{"formula": "Zn2Al3F13", "sg": "R-3m", "xc": "DFT (PBE)", "net magnetic moment [μB per atom]": 0.00}
{"formula": "OsPS", "sg": "P21/c", "xc": "r2SCAN+rVV10", "volume [Å³ per atom]": 15.1}
{"formula": "Ca4Sb2Te", "sg": "I-42d", "xc": "diffusion Monte Carlo on cohesion (with LDA's fixed nodes, against r2SCAN+rVV10)", "correction by diffusion Monte Carlo to the cohesive energy [eV per atom]": -0.31}
{"formula": "La2Pt3Si", "sg": "P-1", "xc": "r2SCAN meta-GGA", "formation energy [eV per atom]": -1.21}
{"formula": "PtThF6", "sg": "I41/a", "xc": "HSE06 hybrid DFT", "calculated least direct gap [eV]": 4.22}
{"formula": "AlF3", "sg": "Fd-3m", "xc": "DFT (PBE)", "calculated band gap [eV]": 7.80, "experimental value": "AlF3 (R-3c): band gap 11.0 eV (approximate value)"}
{"formula": "Rh3Tl2S2", "sg": "R-3m", "xc": "r2SCAN meta-GGA", "calculated band gap [eV]": 0.00}
{"formula": "NiGe(OH)6", "sg": "R3", "xc": "r2SCAN+U+rVV10", "volume [Å³ per atom]": 7.2}
{"formula": "Heusler Li2CaSn", "xc": "mBJ", "calculated band gap in mBJ [eV]": 0.00}
{"formula": "AgO", "sg": "Pm-3n", "xc": "r2SCAN meta-GGA", "volume [Å³ per atom]": 13.0, "experimental value": "AgO (C2/c): volume 13.33 Å³/atom (diffraction)"}
{"formula": "TlAgPbTe2", "sg": "R-3m", "xc": "r2SCAN+rVV10, harmonic", "lowest optical phonon at Γ (negative if imaginary) by r2SCAN [cm⁻¹]": 15, "highest phonon at Γ without the LO shift by r2SCAN [cm⁻¹]": 136, "lowest phonon among the waves that double the cell (negative if imaginary) by r2SCAN [cm⁻¹]": -2, "top of the phonon spectrum by r2SCAN [cm⁻¹]": 138}
{"formula": "BaCa5O6", "sg": "C2/m", "xc": "HSE06 hybrid DFT", "calculated least direct gap [eV]": 4.83, "density [g/cm³]": 3.99, "energy above competing phases [meV/atom]": 68}
{"formula": "ZnCoO(PO4)", "sg": "C2/c", "xc": "a test of r2SCAN+U's magnetic order (no splitting calculated)", "mean altermagnetic splitting in HSE06 [eV]": 0.000}
{"formula": "LiBaInSb2", "sg": "P2/m", "case": "spin-unpolarized", "xc": "r2SCAN meta-GGA", "formation energy [eV per atom]": -0.84}
{"formula": "Cs4Cl3", "sg": "P4/mmm", "xc": "DFT (PBE)", "density [g/cm³]": 2.90, "energy above competing phases [meV/atom]": 28, "cohesive energy [eV/atom]": 2.72, "states at Fermi level [per eV per atom]": 0.17}
{"formula": "ThPO3F3", "sg": "Pc", "xc": "r2SCAN meta-GGA", "net magnetic moment [μB per atom]": 0.00}